Calculated properties

* rhombohedral gadolinium orthoaluminate (GdAlO3) (R-3c, no. 167), +3% strain applied along the [1-100] axis: rigid-ion Morse (force field) (remark: doubtful: the cells may differ in a second way, such as a distortion that only some of them made, so their differences needn't come from the stated change) volume 10.9 Å³/atom [expt.: unstrained GdAlO3 (Pnma): volume 10.38 Å³/atom (295 K, diffraction)]
* triclinic AuO2F6 (P-1, no. 2), 4.5 GPa: r2SCAN+D3(BJ) volume 11.1 Å³/atom [expt.: AuO2F6 (P-1) at ambient pressure: volume 13.27 Å³/atom (diffraction)]
* monoclinic ZrTi2N3 (C2/m, no. 12), C2/m ordering: r2SCAN volume 10.4 Å³/atom
* yavapaiite-type BaGeP2O8 (C2/m, no. 12), -3% strain applied along the [100] axis: CHGNet 0.3.0 (machine-learned potential) volume 13.4 Å³/atom [expt.: unstrained BaGeP2O8 (C2/m): volume 12.95 Å³/atom (293 K, diffraction)]
* orthorhombic Ta2NbAsO10 (Amm2, no. 38): PBE volume 16.4 Å³/atom
* orthorhombic NaCd (Pmmn, no. 59), +2.4% strain applied along the [100] axis: PBEsol volume 24.4 Å³/atom
* CaZnO2 (I41/amd): PBEsol volume 11.7 Å³/atom
* orthorhombic Mn2FeCo (Pmm2, no. 25): LDA (remark: doubtful) volume 9.8 Å³/atom
* tetragonal ordered Hf0.25Zr0.75O2 (I-42m, no. 121): PET-OMAD-S (machine-learned potential) volume 11.0 Å³/atom
* AuGaTe2 (R-3m), at 1 GPa: PBE volume 24.6 Å³/atom
* In4TeSe2S (P3m1): PET-OMat-S+D3(BJ) (machine-learned potential) volume 30.1 Å³/atom
* In5N2P3 (Imm2): MACE-MPA-0 (machine-learned potential) volume 21.7 Å³/atom